First-principles data

Pb substituting for Cu (site 2 of 3) in Cu2GaAlO4 in Imm2 (1 in 8) was studied in HSE06 hybrid DFT (remark: doubtful), where its calculated maximum gap around the Fermi energy equals 0.822 eV. Experiment gives undoped CuAl0.5Ga0.5O2 (alloy, R-3m) a band gap of 2.84 eV (optical absorption). Within r2SCAN meta-GGA, a Cu substitutional on Ni in tetragonal calcium nickel nitride (CaNiN) in No. 131 (1-in-8 replacement) is found to have a substitution energy of 0.4 eV. A nanosheet of monoclinic PtNb2S6 in No. 12 (1L nanosheet) was studied in DFT-LDA, where its density of electronic states g(E) within roughly 0.2 eV on either side of the Fermi level equals 0.154 states/eV per atom. A sheet of WMo2S4Te2 in Cm (2 layers) was studied in rVV10 (remark: doubtful), where its CBM effective mass equals 1.02 mₑ. A neutral O vacancy (site 3 of 3) in monoclinic NaLa2IrO6 in No. 14 (relative to the pure elements, supercell of 40 atoms) was studied in vdW-DF2 (remark: doubtful: it includes the strain energy of another functional's geometry), where its formation energy E_f equals 3.9 eV. Within HLE17, the tetragonal Pd5Ni2(100) surface in No. 139 (6.7 Å thick film) is found to have a density of electronic states g(E) within roughly 0.2 eV on either side of the Fermi level of 1.041 states/eV per atom, a spin polarization near the Fermi level of -66.49 % and a largest atomic spin magnetic moment of 0.839 μB. Within DFT-LDA, the rhombohedral SrPdGa2(11-20) surface in No. 166 (6.5 Å thick film) (remark: doubtful: it includes the strain energy of another functional's geometry) is found to have a surface energy per unit area of 1.1 J/m². A Sn substitutional on Zr in 1T-zirconium(IV) telluride (1-in-9 replacement) was studied in DFT-LDA (remark: doubtful: it includes the strain energy of another functional's geometry), where its substitution energy equals 2.9 eV.